First-principles data

[GGA-PBEsol] Mg4ScZn5 (110) surface (space group P4/mmm), 4.6 Å thick (remark: doubtful: the cells may differ in a second way, such as a distortion that only some of them made, so their differences needn't come from the stated change): density of states within about 0.2 eV of the Fermi energy = 0.446 states/eV per atom
[GGA-PBEsol] CuS2 (space group Pa-3), neutral Cu vacancy, 24-atom cell, S-rich: formation energy E_f = 0.49 eV
[TM] MgHg2Te3 (space group Cmc21), (100) surface, 13.7 Å film: calculated direct band gap = 1.281 eV
[HSE] Co7Ge3 (space group C2/m): calculated band gap = 0.00 eV
[LDA] In6YZr5 (space group Immm) (remark: doubtful: it includes the strain energy of another functional's geometry): ΔEf = -0.41 eV/atom
[GGA-PBEsol] C2Si7Sn (space group Cm), neutral vacancy on the C sublattice (V_C) (next to 2 Si), 30-atom cell, chemical potentials of the pure elements: formation energy E_f = 0.87 eV
[optB86b-vdW] L12 CoPt3 (111) surface, 11.1 Å thick: net spin moment = 0.73 μB per atom
[LDA] Ag2BaMg6 (space group P4/mmm): density of states within about 0.4 eV of the Fermi energy = 0.498 states/eV per atom
[GGA-PBEsol] FePt2, (10-10) film, about 13 Å thick, with Ru for the outermost Fe: WF = 5.46 eV
[GGA-PBEsol] MoTi2Zr (space group P4/mmm), W substituting for Ti (W_Ti), 1 in every 16 substituted: density of states within about 0.4 eV of the Fermi energy = 1.373 states/eV per atom
[PET-OMAD-S (machine-learned potential)] AsGeRu2Sr (100) surface (space group I4mm), 6.3 Å thick: specific surface energy = 1.65 J/m²
[PET-OMAD-S (machine-learned potential)] HfPd2Zr3 (space group P4mm): Voigt–Reuss–Hill shear modulus = 37.51 GPa, modulus of elasticity (Hill average) = 102.2 GPa, c11 = 179.8 GPa, c12 = 91.85 GPa, c13 = 116.7 GPa, c33 = 124.3 GPa
[SevenNet-0 (machine-learned potential)] Au5Cu3Ni (space group Fmm2): volume per atom = 15.3 Å^3/atom
[GGA-PBEsol] Be3HgTe2S2 (space group Cmm2): calculated band gap = 0.62 eV
[AM05] Br3InMg (space group Pnma), neutral antisite In on the Mg sublattice (In_Mg), 40-atom cell, chemical potentials of the pure elements (remark: doubtful: it includes the strain energy of another functional's geometry): formation energy E_f = 2.76 eV
[r²SCAN] GePt10Si4 (space group P-1), Sn substituting for Si (Sn_Si) (site 2 of 2), 1 in every 8 substituted: substitution energy E_sub = 0.98 eV
[rev-vdW-DF2] Ba2CaReO6 (space group I4/m), Tc substituting for Re, 1 in 4 (remark: doubtful: it includes the strain energy of another functional's geometry): substitution energy E_sub = 1.26 eV
[GGA-PBEsol] C2Mo3N2Ti (space group P3m1): density of states within about 0.4 eV of the Fermi energy = 0.430 states/eV per atom, spin polarization near the Fermi level = -2.05 %, maximum local spin moment = 0.240 Bohr magnetons
[HSE] ZrNbO4F (space group P2221), S substituting for O (next to 1 Nb), 1 in 16: calculated width of the largest electronic gap close to EF = 3.196 eV, calculated highest occupied to lowest unoccupied eigenvalue gap = 3.196 eV
[r²SCAN] CSc4Se3 (space group I4/mmm): density = 4.741 g cm⁻³, mean distance to the closest neighbouring atom = 2.483 Å, unit-cell parameter a = 5.285 Å, cell parameter along the c axis = 10.75 Å, average distance from Se to its 6 nearest neighbors = 2.735 Å
[r²SCAN] CoPtSi (110) surface (space group F-43m), 3.9 Å thick: density of states within about 0.2 eV of the Fermi energy = 0.408 states/eV per atom, spin polarization near the Fermi level = -7.35 %, maximum local spin moment = 1.560 Bohr magnetons
[r²SCAN] HgMg2Se5Zn2 (space group Cm), neutral O interstitial defect (O_i), calculated in a cell of 30 atoms: maximum host-atom displacement Δr_max = 0.653 Å
[GGA-PBEsol] PtNi2Ag3O6 (space group C2/m): bulk modulus K = 158 GPa
[EAM (force field)] Au6Ag5Cu (space group Immm): volume per atom = 16.4 Å^3/atom
[GGA-PBEsol] Ge2Si (space group Cmc21), (100) surface, 11.8 Å film, hydrogen-capped: electron affinity = 3.49 eV
[r²SCAN] theta-tantalum(III) nitride (space group P-6m2), vanadium substituting for Ta, 1 in every 18 substituted: density of states within about 0.4 eV of the Fermi energy = 0.045 states/eV per atom
[WC] MgZn3SSe3 (space group Cm), neutral Mg vacancy, 32-atom cell, from the pure elements (remark: doubtful: it includes the strain energy of another functional's geometry): formation energy E_f = 4.95 eV
[r²SCAN+rVV10] Cl3CrRb (100) surface (space group C2/c), 12.0 Å thick (remark: not the ground state): electron affinity = 2.85 eV
[r²SCAN+rVV10] Au2CNV4 (space group P-3m1), B substituting for C (B_C), 1 in every 4 substituted: substitution energy E_sub = 0.91 eV
[r²SCAN+SOC] AlIn2Zr3 (110) surface (space group P4/mmm), 8.7 Å thick (remark: doubtful: it includes the strain energy of another functional's geometry): specific surface energy = 1.42 J/m²
[r²SCAN] BaCa3Al8 (space group Cm): unit-cell parameter a = 9.954 Å, b lattice parameter = 5.741 Å, cell parameter along the c axis = 9.960 Å
[HSE] AsCaPt (11-20) surface (space group P-6m2), 8.4 Å thick: calculated band gap = 0.00 eV; vs experiment: bulk AsCaPt (I41md): band gap 0 eV (a metal, no gap)